First-principles data

Compound, Space group, Theory, K0 [GPa], measured
Mn3Ga2O8, No. 12, r2SCAN, 123, -
Be2TeSe, P-4m2, r2SCAN, 68, -
TbFe2Al, No. 164, r2SCAN, 93, -
rhombohedral Sb2Te3, No. 166, r²SCAN+rVV10, 31, "bulk modulus = 30.2 GPa (powder, high-pressure X-ray diffraction)"
monoclinic As2Se3, -, r²SCAN+rVV10, 21, As2Se3 (amorphous): bulk modulus = 14 GPa
BaI2·2H2O, No. 15, r2SCAN, 24, -
MgZrO3, R-3, r2SCAN, 156, -
Ti3AlO, No. 63, r2SCAN, 155, -